Simulation summary

At the MN12-SX level, ZnAgAsO₄ (space group Cmcm) shows a computed minimum direct band gap of 3.114 eV.
At the MS1 level, LaPdIn₂ intermetallic (space group Fm-3m) shows a mean atomic volume of 23.1 Å³ per atom. Experiment gives LaPdIn2 (Cmcm) a volume of 23.24 Å³/atom (diffraction).
According to SevenNet-l3i5 (machine-learned potential), ZnTiIrGa intermetallic (space group F-43m) has a formation enthalpy of -0.51 eV atom⁻¹.
According to PBEsol, the copper gallium nitride Cu₆Ga₂N (space group Fm-3m) (remark: doubtful: two programs disagree under PBEsol; without LO-TO splitting) has an ω_max(Γ) of 470 cm⁻¹.